Calculated properties

According to PBE+D3(BJ), MoSeTe (#156) has an a of 3.385 Å, a unit cell dimension c of 26.43 Å, a ρ of 7.662 g/cm³, a mean nearest-neighbour distance of 2.611 Å, a shortest Mo–neighbor distance in the first coordination shell of 2.541 Å and a maximum distance from Mo to its first-shell neighbors of 2.708 Å. According to DFT-PBE, ordered BaZr₀.₅Ti₀.₅O₃ (#225) (at 7.5 GPa) has an a of 8.123 Å, a ρ of 6.317 g/cm³, a mean nearest-neighbour distance of 2.164 Å, a shortest Ti–neighbor distance in the first coordination shell of 1.972 Å, a maximum distance from Ti to its first-shell neighbors of 1.972 Å and a volumetric change of -4.259 %. At the DFT-PBEsol level, Ta₂Ga₃ (#83) shows an a of 6.309 Å, a unit cell dimension c of 3.982 Å, a ρ of 11.96 g/cm³ and a mean nearest-neighbour distance of 2.631 Å. At the DFT-PBEsol level, Fe2CoNi (P4mm) shows an a of 2.482 Å, a unit cell dimension c of 20.99 Å, a ρ of 8.832 g/cm³, a mean nearest-neighbour distance of 2.475 Å, a shortest Fe–neighbor distance in the first coordination shell of 2.462 Å and a maximum distance from Fe to its first-shell neighbors of 2.488 Å. According to DFT-PBE, CuPt-ordered Ga₀.₅Al₀.₅As (#160) (-1.5% uniaxial strain along [1-100]) has an a of 4.027 Å, a unit cell dimension c of 19.96 Å, a ρ of 4.337 g/cm³, a mean nearest-neighbour distance of 2.475 Å, a shortest Ga–neighbor distance in the first coordination shell of 2.480 Å and a maximum distance from Ga to its first-shell neighbors of 2.498 Å. At the DFT-PBEsol level, cubic perovskite CsCdF3 (Pm-3m) shows an a of 4.457 Å, a ρ of 5.669 g/cm³, a mean nearest-neighbour distance of 2.413 Å, a shortest Cs–neighbor distance in the first coordination shell of 3.152 Å and a maximum distance from Cs to its first-shell neighbors of 3.152 Å. Measurements on CsCdF3 (Pm-3m) find a = 4.465 Å (295 K, X-ray diffraction) and a density of 5.639 g/cm³ (perovskite (cubic), 298 K, X-ray). At the DFT-PBE level, Ti₂WRu₃ (#65) (-0.5% uniaxial strain along [100]) shows an a of 4.383 Å, a b-axis lattice constant of 13.25 Å, a unit cell dimension c of 3.051 Å, a ρ of 10.93 g/cm³, a mean nearest-neighbour distance of 2.668 Å and a shortest Ti–neighbor distance in the first coordination shell of 2.667 Å. At the PBE+U level, EuRu₂CGe (#63) shows an a of 4.085 Å, a b-axis lattice constant of 11.07 Å and a unit cell dimension c of 7.344 Å. At the DFT-r2SCAN level, a two-dimensional crystal of GeS shows an a of 3.533 Å, a b-axis lattice constant of 4.678 Å, a mean nearest-neighbour distance of 2.407 Å and a vertical distance between the top and bottom atoms of 2.608 Å. At the DFT-PBE level, cubic perovskite BaZrO₃ (+2% biaxial strain in the (111) plane) shows an a of 4.262 Å, a ρ of 5.934 g/cm³, a mean nearest-neighbour distance of 2.301 Å, a shortest Zr–neighbor distance in the first coordination shell of 2.131 Å, a maximum distance from Zr to its first-shell neighbors of 2.131 Å and a strain perpendicular to the (111) plane of -1.319 %. When unstrained BaZrO3 (cubic perovskite, Pm-3m) is measured, a = 4.192 Å. When unstrained BaZrO3 (cubic, Pm-3m) is measured, the density is 6.26 g/cm³ (theoretical density). According to DFT-PBEsol, ordered AlP₀.₃₇₅As₀.₆₂₅ (#6) has an a of 6.858 Å, a b-axis lattice constant of 3.961 Å, a unit cell dimension c of 13.14 Å, a ρ of 3.229 g/cm³, a mean nearest-neighbour distance of 2.407 Å and a conventional-cell β of 100.0 degrees. At the DFT-PBE level, Mo₂Co (#225) (at 10 GPa) shows an a of 5.651 Å, a ρ of 9.234 g/cm³, a mean nearest-neighbour distance of 2.447 Å, a shortest Co–neighbor distance in the first coordination shell of 2.447 Å, a maximum distance from Co to its first-shell neighbors of 2.447 Å and a volumetric change of -4.373 %.